NiFe$_3$ (No. 123) by G₀W₀@PBEsol -> PBEsol+G₀W₀ inelastic mean free path (IMFP) of 2 eV electrons 0.8 nm, quasihole lifetime at 2 eV from one-shot GW on top of PBEsol 2.8 fs, majority/minority spin ratio of the hot-electron mean free path at 2 eV from one-shot GW on top of PBEsol 28.3
BeSi$_3$B$_{21}$As$_3$ (No. 1) by r²SCAN+rVV10 -> magnetic moment per atom 0.0 Bohr magnetons per atom
Ga2SbAs (Pmn21), start: r²SCAN, carriers: holes by G₀W₀@r²SCAN, with spin-orbit coupling where it matters, averaged at 300 K, over all directions -> ⟨m$_h$*⟩ (G₀W₀) 0.20 mₑ
Ba2SrCa2Ge2N6 (C2/c), gap: HSE06, wavelength: 193, period: 100, width: 30, height: 150 by r²SCAN with the gap of HSE06, with independent particles -> refractive index n of the film at 193 nm 2.31, film extinction coefficient at 193 nm 1.19
tsumoite (bismuth monotelluride) by r²SCAN+rVV10 -> ⟨σ$_{abs}$⟩/V over the 400–700 nm band for a small sphere in H₂O 6.4 μm² per μm³
Mn$_2$HgS$_3$ (No. 156), temperature: 300 by Boltzmann equation in r²SCAN -> mean relative phonon linewidth at 300 K (r2SCAN) 5.1 %, ratio of coherence conductivity κ$_c$ to total lattice thermal conductivity κ$_L$ at 300 K (BTE with the r2SCAN functional) 8.55 %
TaCu$_2$LiS$_4$ (No. 111) by DFT-HSE06 -> calculated lowest direct bandgap 3.30 eV
cubic Laves phase Co$_2$Lu (No. 227), ISPIN = 1 by DFT-r2SCAN -> V/N 14 Å³/atom; vs expt.: Co2Lu (Fd-3m): volume 15.06 Å³/atom (diffraction)